Computed values

When unstrained AlN (P63mc) is measured, the volume is 10.43 Å³/atom (diffraction). wurtzite AlN [P63mc] (-0.5% uniaxial strain along [0001]) was studied in LDA, where its volume equals 10.2 Å³/atom.
Within PBEsol, Na5Al2 [R-3m] is found to have a volume of 26.4 Å³/atom.
ScBN2 [R3m] was studied in PBEsol, where its volume equals 9.7 Å³/atom.
Measurements on unstrained NbCuO3 (C2/m) find a volume of 13.54 Å³/atom (diffraction). Within PBEsol, NbCuO3 [C2/m] ((001) plane strained biaxially by -1%) is found to have a volume of 13.6 Å³/atom.
Within r2SCAN+rVV10, NbTaCa4N6 [C2] is found to have a volume of 15.2 Å³/atom.
Within PBEsol, PdFrSe2 [Cmcm] is found to have a volume of 39.9 Å³/atom.
MoP2 [C2/m] was studied in PBEsol, where its volume equals 14.3 Å³/atom.
Within PBEsol, Au3PdScHf [Imm2] is found to have a volume of 17.5 Å³/atom.
Nb2Te [P4/nmm] was studied in rVV10, where its volume equals 22.4 Å³/atom.
Al3Co4W [I4/mmm] was studied in PBEsol, where its volume equals 11.9 Å³/atom.
Within HISS, Cd3Hg3Se5Te [P3m1] (-1.5% biaxial strain in the (10-10) plane) is found to have a volume of 29.1 Å³/atom.
As measured, unstrained NiTi2 (Fd-3m) has a volume of 14.94 Å³/atom (diffraction). NiTi2 [I4/mmm] ((001) plane strained biaxially by -1.2%) was studied in r2SCAN+rVV10, where its volume equals 14.2 Å³/atom.
Within LDA, CdAs2 [P-3m1] is found to have a volume of 20.9 Å³/atom.
Within GFN1-xTB (tight binding), WSe3 [Im-3] (-3% biaxial strain in the (001) plane) is found to have a volume of 19.7 Å³/atom.
PdTiZr [P4/nmm] was studied in BLYP, where its volume equals 19.0 Å³/atom.
Ni2PtMo [I-4m2] was studied in r2SCAN+rVV10, where its volume equals 12.7 Å³/atom.